DFT-PBEsol run on BaY4Ca in P4/mmm finished: average DOS within approximately ±0.2 eV of the Fermi level = 1.775 states/eV per atom, Hill shear modulus = 13.90 GPa, VRH Young's modulus = 35.60 GPa, elastic modulus C11 = 52.70 GPa, elastic modulus C12 = 6.37 GPa, elastic modulus C13 = 21.72 GPa
PET-OMat-S+D3(BJ) (machine-learned potential) run on Nd2O3 in C2/m finished: volume per atom = 15 Å³/atom; vs expt.: Nd2O3 (P321): volume = 15.35 Å³/atom (diffraction)
DFT-PBEsol run on LaAuCdGe2 in I-4m2 finished: direction-averaged Drude plasma frequency = 4.873 eV, ħω_p,ab = 3.856 eV, intraband plasma energy for polarisation parallel to the c axis = 6.441 eV, bulk resistivity × MFP, directional mean = 13.39 10⁻¹⁶ Ω m², in-plane ρλ product = 21.95 10⁻¹⁶ Ω m², ρλ figure of merit for c-axis transport = 7.524 10⁻¹⁶ Ω m²
PET-OMat-S (machine-learned potential) run on L12 Pt3V, +1% uniaxial strain along [111] finished: lowest zone-centre optic mode frequency (negative when imaginary) = 99.72 1/cm